Computed values

crystal	space group	theory	calculated band gap [eV]	observed
Ra4Sb2O	I4mm	HSE06 hybrid DFT	1.2	-
tetragonal MnCoRh3Be	P4/nmm	r2SCAN meta-GGA	0.0	-
tetragonal ThMnGeO	P4/nmm	r²SCAN+rVV10	0.0	-
tetragonal BaLa2ZnO5	I4/mcm	HSE06 hybrid DFT	4.7	optical gap = 4.7 eV (roughly, from a Tauc plot for an indirect gap, at an unstated temperature, by diffuse reflectance, on a powder)
cubic LaAlO3	-	r2SCAN meta-GGA	4.0	LaAlO3 (perovskite, R-3c): band gap = 5.6 eV
tetragonal BaSrAlF7	P4/nmm	HSE06 hybrid DFT	8.5	-
tetragonal YHSe	P4/nmm	HSE06 hybrid DFT	0.8	-
rhombohedral K6BeMoO4F6	R3m	HSE06 hybrid DFT	6.6	-
antifluorite Li2Te	Fm-3m	r2SCAN meta-GGA	2.9	-